Computed values

compound & symmetry & system & experimental value & theory & remark & result \\
\hline
trigonal NaKFrAs & P-3m1 & - & - & PET-MAD-S 1.6 (machine-learned potential) & doubtful: it relaxed to a cell whose proportions differ from the given one's by over 8% & elastic constant C11 30.17 GPa; elastic constant C12 6.63 GPa; elastic constant C13 2.16 GPa; elastic constant C33 11.09 GPa; elastic constant C44 0.22 GPa \\
Pd2Al3 & P63/mmc & - & - & DFT-HSE06 & - & volume 16.9 Å³ per atom \\
orthorhombic CuSbSe & Pmn21 & - & - & DFT-PBEsol & - & volume 20.7 Å³ per atom \\
monoclinic NiB2O4 & C2/c & ferromagnetic alignment & - & DFT-r2SCAN & - & largest spin moment on one atom 1.691 μB \\
trigonal Al5PtAgRh & P3m1 & - & - & SCAN & - & density of states within about 0.2 eV of the Fermi level 0.195 states/eV per atom \\
orthorhombic Ru2ScBP & Cmcm & lattice fixed to that of YRu2BP & - & HISS & - & density of states within about 0.2 eV of the Fermi level 0.346 states/eV per atom \\
Zn5HgTe6 & P1 & - & - & PBEsol+D3(BJ) & doubtful: it includes the strain energy of another functional's geometry & formation energy -0.08 eV per atom \\
orthorhombic MnGaCu2Se4 & Aem2 & - & - & AM05+SOC & not the ground state & net magnetic moment 0.52 μB per atom \\
triclinic AlScCs2C4O12 & P-1 & - & - & SevenNet-0 (machine-learned potential) & - & lowest optical phonon at the zone centre (negative if imaginary) 49.63 cm⁻¹ \\
orthorhombic Al2ZnIr2MnZr2 & Fmm2 & - & - & DFT-r2SCAN & - & density of states within about 0.4 eV of the Fermi level 0.399 states/eV per atom \\
distorted-rutile NbO2 & I41/a & - & C33 = 388 GPa (low-temperature phase (distorted rutile), single crystal, low temperature), C44 = 94 GPa (295 K, ultrasonic velocities), Poisson's ratio = 0.318 (tetragonal, 298 K, Hill average from single-crystal constants, ultrasonic pulse), longitudinal speed of sound = 7.832 km/s (tetragonal, 296 K, Hill average from single-crystal constants, ultrasonic pulse), transverse speed of sound = 4.041 km/s (tetragonal, 296 K, Hill average from single-crystal constants, ultrasonic pulse), Debye temperature = 594.8 K (tetragonal, 296 K, from elastic constants, Hill average of measured single-crystal constants) & DFT-HSE06 & - & elastic constant C33 410.4 GPa; elastic constant C44 95.35 GPa; Poisson's ratio (Hill average) 0.320; longitudinal speed of sound in a polycrystal 7.953 km/s; transverse speed of sound in a polycrystal 4.094 km/s; elastic Debye temperature 602.6 K \\
cubic Kr & Fm-3m & under 2 GPa & - & HSE06+D3 & doubtful & hole mass (harmonic mean over directions) 1.416 m_e \\
tetragonal Ti4O5 & I4/m & (001) in-plane biaxial strain of +2% & - & DFT-HSE06 & - & density of states within about 0.2 eV of the Fermi level 0.328 states/eV per atom; energy relative to the unstrained cell 11.45 meV/atom; mean in-plane stress, positive in tension 8.620 GPa \\
chalcopyrite AlCuSe2 & - & +0.5% uniaxial deformation along [001] & - & DFT-HSE06 & - & mean electron effective mass 0.16 electron masses \\
rhombohedral Sb2In2Se3Te3 & R3m & - & - & MACE-MPA-0+D3(BJ) (machine-learned potential) & - & lowest optical phonon at the zone centre (negative if imaginary) 20.27 cm⁻¹ \\
SnZn4Se5 & I-4m2 & - & - & PET-MAD-S 1.6 (machine-learned potential) & - & formation energy -0.68 eV per atom \\